At the DFT (PBE) level, the (110) surface of YInN2 (P4/mmm) (9.5 Å film) (remark: doubtful: it includes the strain energy of another functional's geometry) shows a surface formation energy of 0.73 J/m2. According to MACE-MPA-0 (machine-learned potential), the (010) surface of MnCoP (Pnma) (3.4 Å film) has a surface formation energy of 2.04 J/m2. At the DFT (PBE) level, a tetragonal CaFe₂PAs(100) slab (I4mm) (d_slab = 7.8 Å) (remark: doubtful) shows a surface formation energy of 1.63 J/m2. According to DFT (PBEsol), cubic Si₄Ge₃C (P4̄3m) has a mean density of states in a window of roughly ±0.4 eV centred on EF of 0.112 states/eV per atom and a mixing enthalpy with respect to F4̄3m SiC and F4̄3m SiGe of 259.4 meV per atom. According to SCAN, the (11-20) surface of GaBP2 (P3m1) (7.0 Å film) (remark: doubtful: it includes the strain energy of another functional's geometry) has a surface formation energy of 0.55 J/m2. At the HSE06 hybrid DFT level, the (110) surface of zinc-blende AlAs (F-43m) (16.2 Å film) shows a calculated band gap Eg of 1.73 eV. Experimentally, bulk AlAs (F-43m) has a band gap of 2.16 eV. According to DFT (PBEsol), the neutral phosphorus vacancy in rhombohedral In₄PAsSb₂ (R3m) (32-atom simulation cell, with respect to the elemental phases) has an E_f of 1.56 eV. According to DFT (PBE), a monoclinic aluminum tantalate(001) slab (C2/m) (d_slab = 18.5 Å) has a VBM depth below vacuum of 6.82 eV. At the r2SCAN meta-GGA level, Cl substituting for S (site 5 of 8) in Ti2WMoS8 (P3m1) (1 in 24) (remark: doubtful: it includes the strain energy of another functional's geometry) shows an energy of substitution of 1.20 eV. At the PET-OMat-S (machine-learned potential) level, the neutral silicon vacancy in monoclinic ScInSi₂O₇ (C2) (33-atom simulation cell, with respect to the elemental phases) shows an E_f of 14.64 eV. At the DFT-LDA level, Hg2Zn2Se2TeS (R3m) shows a cell volume per atom of 25.0 Å^3/atom. At the LAK level, the neutral molybdenum vacancy (site 3 of 4) in trigonal ordered MoS₀.₂₅Se₁.₇₅ (P3m1) (36-atom host supercell) (remark: doubtful: the moment doesn't fit the electron count, so bands are partly filled on this k-mesh) shows a net spin magnetic moment per cell of 0.748 Bohr magnetons and a maximum atom-resolved spin moment of 0.101 Bohr magnetons. At the PET-MAD-S 1.6 (machine-learned potential) level, rhombohedral Pt₂Bi₃Sb (R3̄) shows a lowest zone-center optical phonon frequency (negative if imaginary) of 43.63 cm-1. At the optB88-vdW level, a molybdenum-on-tungsten substitution in trigonal WSnS₂Se₂ (P3m1) (substitution level 1/4) shows a mean density of states in a window of roughly ±0.4 eV centred on EF of 0.244 states/eV per atom. At the AM05 level, hexagonal Ti₂TaAlC₂ (P6₃mc) (remark: doubtful: it includes the strain energy of another functional's geometry) shows a formation energy of -0.79 eV atom⁻¹. At the DFT (PBEsol) level, a trigonal RuCo₃Ni₂(112̄0) slab (P3m1) (d_slab = 3.8 Å) shows a surface formation energy of 2.91 J/m2. At the DFT (PBEsol) level, triclinic Zr₃WO₈ (P1) shows a calculated band gap Eg of 0.00 eV. At the r2SCAN+rVV10 level, a nanosheet of rhombohedral zirconium nitride chloride (R3̄m) (1-layer-thick film) shows a cleaving energy of 0.24 J/m2. According to r2SCAN meta-GGA, a rhombohedral PdNi(101̄1) slab (R3̄m) (d_slab = 7.0 Å) (remark: doubtful: it includes the strain energy of another functional's geometry) has a surface formation energy of 1.67 J/m2. According to DFT (PBEsol), rocksalt rubidium chloride has a maximum phonon frequency at Γ (simulation cell) of 123.5 cm-1. According to rev-vdW-DF2, monoclinic ordered WSe₀.₅Te₁.₅ (C2/m) has a lattice parameter along the a axis of 28.42 Å, a unit-cell edge length b of 3.477 Å, a unit cell dimension c of 6.014 Å, a ρ of 9.455 g/cm3, an average distance from each atom to its closest neighbor of 2.642 Å and a conventional-cell β of 101.3 °. At the HSE06 hybrid DFT level, trigonal Ba₂SrTi₃O₉ (P3̄m1) shows a calculated band gap Eg of 3.25 eV. At the r2SCAN meta-GGA level, a Cu3Au-type VIr₃(111) slab (d_slab = 6.6 Å) shows a WF of 5.35 eV. According to HSE06@PBE, a baddeleyite-type hafnia(010) slab (d_slab = 5.2 Å) has an E_vac − E_CBM of 1.66 eV. In the lab, HfO2 (phase not stated) shows an electron affinity of 2.5 eV. At the DFT-LDA level, monoclinic ordered Al₀.₂₅Ga₀.₇₅N (Cm) (remark: doubtful: it includes the strain energy of another functional's geometry) shows a formation energy of -0.95 eV atom⁻¹. According to r2SCAN meta-GGA, a rhombohedral PdHfO₃(112̄0) slab (R3̄) (d_slab = 11.0 Å) (remark: doubtful: the cells may differ in a second way, such as a distortion that only some of them made, so their differences needn't come from the stated change) has an E_vac − E_CBM of 5.30 eV. At the PET-MAD-S 1.6 (machine-learned potential) level, Zn5S3Se2 (R3m) shows a cell volume per atom of 20.8 Å^3/atom. According to DFT (PBEsol), a tin-on-germanium substitution in hexagonal Ti₃C₂Ge (P6₃/mmc) (Sn doping level: 16.7%) has a mean density of states in a window of roughly ±0.4 eV centred on EF of 0.307 states/eV per atom. At the PBE0@PBE level, the (101) surface of Bi2O2Se (I4/mmm) (11.1 Å film) shows an E_vac − E_CBM of 2.73 eV. According to DFT (PBE), TiNbSi4 (P21/m) has a calculated band gap Eg of 0.00 eV. At the DFT (PBEsol) level, orthorhombic CoPtNiAl₃ (Amm2) shows a lattice parameter along the a axis of 2.997 Å, a unit-cell edge length b of 4.101 Å, a unit cell dimension c of 12.24 Å, a ρ of 8.691 g/cm3, an average distance from each atom to its closest neighbor of 2.485 Å and a separation of the closest pair of atoms of 2.459 Å. According to PET-OMAD-S (machine-learned potential), the (100) surface of NaZnSb (P4/nmm) (11.2 Å film) has a surface formation energy of 0.42 J/m2.